| crystal | space group | case | measured | theory | remark | result |
|---|---|---|---|---|---|---|
| Sr2Pt2In intermetallic | C2/c, #15 | (010)-oriented surface, thickness t = 8.9 Å | - | DFT-r2SCAN | - | surface energy 1.0 J/m² |
| AgCu5 intermetallic | P4/mmm, #123 | neutral antisite Cu on the Ag sublattice, supercell of 54 atoms, under silver-rich conditions | - | DFT-HSE06 | doubtful: it includes the strain energy of another functional's geometry | defect formation energy -0.4 eV |
| TiTa2NbC4 | P4/mmm | neutral Nb-on-Ti antisite, 32-atom cell, from the pure elements | - | MACE-MPA-0 (machine-learned potential) | - | defect formation energy 0.9 eV |
| manganese tin oxide (Mn4SnO8) | C2/m, #12 | - | - | DFT-HSE06 | not the ground state | calculated widest gap near the Fermi level 2.904 eV; calculated gap between filled and empty levels 2.904 eV; largest spin moment on one atom 3.521 μB |
| strontium nickel lead oxide (Sr3NiPbO6) | R-3c, #167 | - | - | DFT-r2SCAN | - | largest spin moment on one atom 1.628 μB |
| Ta5W4 intermetallic | I4/mmm, #139 | (110)-oriented surface, thickness t = 6.8 Å | - | DFT-r2SCAN | doubtful: the average over energy may be far from the value at the Fermi level itself, and can even change the other way | density of states within about 0.2 eV of the Fermi level 0.852 states/eV per atom |
| barium zirconium oxide | I4/mcm, #140 | - | BaZrO3 (Pm-3m): Debye temperature = 544 K (from elastic constants, ultrasonic pulse echo) | DFT-r2SCAN | doubtful: two programs disagree under PBEsol | elastic Debye temperature 528.9 K |
| Bi3AsS6 | Cmc21, #36 | substitutional Te on the S site (next to 1 As and 3 Bi), site fraction 1/24 | - | DFT-HSE06 | - | substitution energy 0.1 eV |
| Fe4Pt4Ni5 intermetallic | P-1, #2 | substitutional Ga on the Ni site (next to 4 Fe and 8 Ni), site fraction 1/10 | - | WC | - | density of states within about 0.4 eV of the Fermi level 0.879 states/eV per atom; spin polarisation near the Fermi level -48.95 %; net spin moment of the cell 31.16 μB; largest spin moment on one atom 2.965 μB |
| Zn8SeTe7 | P3m1 | neutral Te vacancy (site 1 of 7), 48-atom cell, from the pure elements | - | PET-OMat-S (machine-learned potential) | - | defect formation energy 3.1 eV |
| Mg3Rh2Zn4 intermetallic | C2/m, #12 | (100)-oriented surface, thickness t = 16.6 Å | - | DFT-r2SCAN | - | mean distance to the nearest neighbour 2.638 Å; distance between the film's outermost nuclei 15.79 Å; shortest distance between two atoms 2.515 Å |
| SrPt2GaAl intermetallic | I-4m2, #119 | substitutional Au on the Pt site, site fraction 1/10 | - | PET-OMat-S (machine-learned potential) | - | substitution energy 0.7 eV |